According to LDA, Al₂Ga₂InN₅ (space group R3m, #160) (-2% (0001) biaxial strain) has a calculated smallest direct gap of 2.487 eV. According to HSE06, O₆Sr₂TiZr (space group Amm2, #38) has a calculated smallest direct gap of 3.972 eV. At the PBE level, K3IBr2 (space group P-3m1) shows a density of 2.766 g/cm³, a mean distance to the nearest neighbour of 3.407 Å, a lattice constant a of 4.849 Å, a lattice constant c of 11.91 Å and a mean distance from the K site to its 6 nearest neighbours of 3.433 Å. At the PBEsol level, t-zirconia (uniaxial [110] strain of +2.4%) shows a volume of 11 Å³/atom. As measured, unstrained ZrO2 (P42/nmc) has a volume of 11.16 Å³/atom (diffraction).